## Sr3Fe2GaO9 (#164), neutral O monovacancy (next to 2 Fe), 45-atom supercell
PBEsol results
mean density of states in a window of roughly ±0.4 eV centred on E_F: 0.270 states/eV per atom
near-E_F spin polarization: -23.69 %
net spin magnetic moment per cell: 19.94 μB
largest local spin magnetic moment μ_spin: 2.827 μB

## SrScIn (#129)
OFR2 results
remark: doubtful: it includes the strain energy of another functional's geometry
E_f: -0.39 eV/atom

## Cs2Cd2SPo2 (C2/m)
PBEsol results
calculated maximum gap around the Fermi energy: 1.028 eV
calculated E_gap (HOMO-LUMO): 1.028 eV

## CuAu3Ag6 (C2)
PBEsol results
E_f: -0.02 eV/atom

## SrY2Ni4Ga2 (C2/m)
vdW-DF2 results
remark: doubtful: it includes the strain energy of another functional's geometry
E_f: -0.47 eV/atom

## ScHf3Te8 (#12), two-dimensional crystal, 1L nanosheet
r²SCAN-L results
remark: doubtful: it includes the strain energy of another functional's geometry
E_f: -0.96 eV/atom

## PdPt3Ge2 (#26)
MACE-MPA-0 (machine-learned potential) results
remark: doubtful: it relaxed to a cell whose proportions differ from the given one's by over 8%
V/N: 15.8 A^3/atom

## CuSiO3 (Pmma), Ag substituting for Cu, 1 in 8
rVV10 results
remark: not the ground state
net spin magnetic moment per cell: 6 μB
largest local spin magnetic moment μ_spin: 0.665 μB

## BaLa2Co (P-3m1), (11-20) surface, 10.1 Å film
MACE-MPA-0 (machine-learned potential) results
surface energy per unit area: 0.57 J m-2

## TiPd4 (#87)
PBEsol results
E_f: -0.49 eV/atom

## (100)-oriented arsenopyrite-type rhodium diphosphide surface, film thickness 5.3 Å
HISS results
calculated band gap: 0.00 eV
experiment: bulk RhP2 (P21/c): optical gap = 1.0 eV (300 K, direct, approximate)

## CrMn2Ni (#225), vanadium at the Cr position, on 1 of 8 sublattice sites
PBEsol results
remark: doubtful
unit-cell parameter a: 5.653 Å
mean distance between the dopant and its 8 nearest neighbours: 2.458 Å
per-atom volume change ΔV/V_0: 0.486 %

## Bi2Sb4SeTe8 (#156), neutral interstitial Cu, relative to the pure elements, supercell of 45 atoms
r²SCAN+D3(BJ)-ATM results
defect formation enthalpy ΔH_f: 0.99 eV

## antiperovskite Ba3SnO (#221)
LDA results
V/N: 30.5 A^3/atom
experiment: volume = 32.34 Å³/atom (diffraction)

## Ba3Pd2Cu2 (#12)
PBEsol results
mean density of states in a window of roughly ±0.2 eV centred on E_F: 0.430 states/eV per atom
G_H: 16.72 GPa
E_Hill: 43.53 GPa
Poisson's ratio (Voigt–Reuss–Hill average): 0.301
polycrystalline longitudinal sound velocity: 2.974 km/s
shear sound speed (polycrystalline): 1.585 km/s

## Cr4Fe (C2/m)
PBEsol results
shortest interatomic contact: 2.406 Å

## YCuO3 (#57), S at the O position (next to 2 Cu), on 1 of 24 sublattice sites
MACE-MPA-0+D3(BJ) (machine-learned potential) results
substitution energy E_sub: 1.95 eV

## Ba2MgSn6 (#164)
PBEsol results
remark: without LO-TO splitting
highest phonon wavenumber at q = 0 (without LO–TO splitting): 223 cm^-1

## RuCo3Si8 (Fmmm), neutral Si-on-Co antisite (site 2 of 2), 24-atom cell, from the pure elements
PBEsol results
defect formation enthalpy ΔH_f: 1.83 eV

## Mg4In4Ga (#8)
MACE-MPA-0 (machine-learned potential) results
incompressibility: 39 GPa

## Sn2CN2O (Pccn), Br substituting for O, 1 in 8
r2SCAN results
calculated maximum gap around the Fermi energy: 0.642 eV
calculated E_gap (HOMO-LUMO): 0.610 eV

## MoSi2, (101) film, about 12 Å thick, with Al for the outermost Si
PBEsol results
E_vac − E_F: 4.41 eV

## KHBr2 (#194), neutral H self-interstitial, 32-atom supercell
HSE06 results
largest host-atom relaxation distance: 2.525 Å

## Y2PdCuAl4 (#38)
PBEsol results
incompressibility: 98 GPa